1. BaSrHf2O6 in Fm-3m: r²SCAN0 calculated band gap 6.2 eV
2. SiC in Cm: GGA-PBE volume 11 Å³ per atom [experiment: SiC (R3m): volume = 10.33 Å³/atom (diffraction)]
3. RuTiPb2O6 in P4/mmm: GGA-PBE density 8.773 g/cm³, mean distance to the nearest neighbour 2.135 Å, lattice constant a 3.950 Å, lattice constant c 8.001 Å, mean distance from the Ru site to its 6 nearest neighbours 1.992 Å
4. GaBAsSb in P3m1: GGA-PBEsol density of states within about 0.2 eV of the Fermi level 0.410 states/eV per atom, mean Fermi velocity 8.358 10⁵ m/s
5. InTe in Fm-3m: PBE+D3(BJ) bulk modulus 47 GPa [experiment: bulk modulus = 69.7 GPa (6-coordinate)]
6. ZrBaTe6 in Amm2, +3% isotropic strain within the (001) plane: PBEsol+D3(BJ) calculated band gap 0.0 eV
7. alpha-quartz SiO2 in P3_221, +1% isotropic strain within the (0001) plane: BKS (force field) (remark: without LO-TO splitting) highest zone-center phonon frequency 1228 cm⁻¹ [experiment: unstrained SiO2 (P3221): highest zone-centre phonon = 1157 cm⁻¹ (1.5 K, infrared reflectivity fit)]
8. rock-salt CaS, -0.75% isotropic strain within the (001) plane: GGA-PBE (remark: doubtful) mean electron effective mass 0.42 electron masses
9. MoWC in I-4m2, +1.6% [110] uniaxial strain, lateral dimensions fixed: GGA-PBEsol density of states within about 0.2 eV of the Fermi level 0.419 states/eV per atom, energy relative to the unstrained cell 5.361 meV/atom, uniaxial stress, positive in tension 8.768 GPa
10. Y2Si2O7 in P21/m, +1% uniaxial strain along [100]: PET-OMat-S (machine-learned potential) energy relative to the unstrained cell 0.463 meV/atom, uniaxial stress, positive in tension 1.148 GPa
11. BiAgLi2 in Cmcm: GGA-PBE formation energy -0.3 eV per atom
12. cubic HfSrO3 in Pm-3m, at a pressure of 5 GPa: PET-OMat-S (machine-learned potential) lowest optical phonon at the zone centre (negative if imaginary) 36.76 cm⁻¹
13. CdB2I8 in P-3m1, in the unit cell of MgB2I8: PBE+D3(BJ) calculated smallest direct gap 0.591 eV
14. cubic perovskite RuBaO3: r²SCAN (remark: doubtful) density of states within about 0.2 eV of the Fermi level 0.251 states/eV per atom, shear modulus (Hill average) 102.1 GPa, Young's modulus (Hill average) 255.7 GPa, elastic constant C11 326.7 GPa, elastic constant C12 94.79 GPa, elastic constant C44 93.75 GPa
15. ZrNbSi4 in P2/c: GGA-PBEsol volume 15 Å³ per atom
16. SnCaO2 in P4mm: PBE+D3(BJ) volume 17 Å³ per atom